Computed values

- Ca2(PO4)I (space group Pbcm, #57): DFT-r2SCAN cell volume per atom 15 Å³/atom
- Tl2Ba2S3 (space group I213): DFT-r2SCAN cell volume per atom 31 Å³/atom
- BaFe4O7 (space group P312, #149): r2SCAN+U cell volume per atom 13 Å³/atom [expt.: BaFe4O7 (P63/m): volume = 13.27 Å³/atom (diffraction)]
- HgSnF6 (space group R-3, #148): rev-vdW-DF2 cell volume per atom 15 Å³/atom
- C15 LaMg2: DFT-r2SCAN cell volume per atom 28 Å³/atom [expt.: volume = 28.14 Å³/atom (diffraction)]
- ZrAs (space group Fm-3m): DFT-r2SCAN cell volume per atom 20 Å³/atom [expt.: ZrAs (P63/mmc): volume = 20.16 Å³/atom (diffraction)]
- Mg2TiNi2 (space group I4mm): DFT-PBEsol cell volume per atom 15 Å³/atom
- KLa2Pa2As5 (space group R-3m, #166): DFT-PBE cell volume per atom 29 Å³/atom